Calculated properties

* gamma-GaSe [R3m, rhombohedral]: HSE06+D3 mean atomic volume 25 Å^3/atom [experiment: GaSe (P63/mmc): volume = 24.24 Å³/atom (diffraction)]
* NiGe [Pmmn, orthorhombic]: r²SCAN mean atomic volume 13 Å^3/atom [experiment: NiGe (Pnma): volume = 13.40 Å³/atom (diffraction)]
* LaIn2BiTe4 [P2/m, monoclinic]: PBEsol mean atomic volume 34 Å^3/atom
* VTaCSe2 [P3m1, trigonal], (11-20) plane strained biaxially by -0.75%: HSE06+D3(BJ) mean atomic volume 15 Å^3/atom
* HfSe3 [P21/m], -1.5% biaxial strain in the (001) plane: HSE06+D3(BJ) mean atomic volume 21 Å^3/atom
* InGa4P2As3 [R3m], -1.2% biaxial strain in the (0001) plane: HSE06 mean atomic volume 23 Å^3/atom
* Ru, [1-100] axis strained uniaxially by -2%: HSE06 mean atomic volume 13 Å^3/atom [experiment: unstrained Ru (P63/mmc): volume = 13.55 Å³/atom (diffraction)]
* Zr3NbSi4 [Pm, monoclinic]: MACE-MPA-0 (machine-learned potential) mean atomic volume 17 Å^3/atom
* CsAlBiH [P3m1]: LDA mean atomic volume 28 Å^3/atom
* BiSb3 [R-3m, rhombohedral]: r²SCAN mean atomic volume 33 Å^3/atom
* Na2RuI6 [R-3, rhombohedral]: rVV10 mean atomic volume 34 Å^3/atom
* TaAlF6 [Fm-3m]: SevenNet-l3i5 (machine-learned potential) mean atomic volume 25 Å^3/atom
* Ta2Nb2Co4SiGe3 [I-42m, tetragonal]: PET-OMat-S (machine-learned potential) mean atomic volume 15 Å^3/atom
* Mo3Cr [Immm, orthorhombic], (001) plane strained biaxially by +2%: SevenNet-0 (machine-learned potential) (remark: doubtful: it relaxed to a cell whose proportions differ from the given one's by over 8%) mean atomic volume 15 Å^3/atom
* Ca3Cu2Ga [P4/mmm, tetragonal]: PBEsol mean atomic volume 22 Å^3/atom
* MgZn2O3 [I4/mmm]: WC mean atomic volume 10 Å^3/atom
* Pb2Sn2HgSe5 [Cm]: r²SCAN mean atomic volume 29 Å^3/atom
* SrRhO6I [P312, trigonal]: r2SCAN+rVV10 mean atomic volume 14 Å^3/atom
* Sc4NiCu3 [P4/mmm, tetragonal]: r2SCAN+rVV10 mean atomic volume 16 Å^3/atom
* Ru2Pt [P-6m2, hexagonal]: PET-OMat-S (machine-learned potential) mean atomic volume 14 Å^3/atom
* PdBaAs [P-6m2, hexagonal]: PET-OMAD-S (machine-learned potential) mean atomic volume 25 Å^3/atom
* CaRhNi [Imma]: r2SCAN+rVV10 mean atomic volume 16 Å^3/atom
* V2MoFe [Fm-3m, cubic]: HSE06 mean atomic volume 13 Å^3/atom
* Pt3Ge2 [P-3m1]: PET-MAD-S 1.6 (machine-learned potential) mean atomic volume 17 Å^3/atom [experiment: Pt3Ge2 (Pnma): volume = 15.83 Å³/atom (diffraction)]
* BaLuO6I [P312, trigonal], (0001) plane strained biaxially by +3%: PBEsol mean atomic volume 17 Å^3/atom
* Cu2AlInW4O16 [C2, monoclinic]: PBEsol mean atomic volume 11 Å^3/atom
* YIn3GaN5 [R3m]: PET-OMat-S (machine-learned potential) mean atomic volume 16 Å^3/atom
* chalcopyrite ZnGeSb2 [I-42d], -3% biaxial strain in the (001) plane: PBEsol mean atomic volume 27 Å^3/atom
* CaCu2GaGe [I4mm, tetragonal]: HSE06 mean atomic volume 18 Å^3/atom
* scheelite-type CaMoO4, [001] axis strained uniaxially by -1%: r2SCAN+rVV10 mean atomic volume 13 Å^3/atom [experiment: unstrained CaMoO4 (I41/a): volume = 12.98 Å³/atom (diffraction)]
* V3Ru2Ir [C2/m, monoclinic]: PBEsol mean atomic volume 13 Å^3/atom
* Sr2SeTe [R3m, rhombohedral]: r²SCAN mean atomic volume 35 Å^3/atom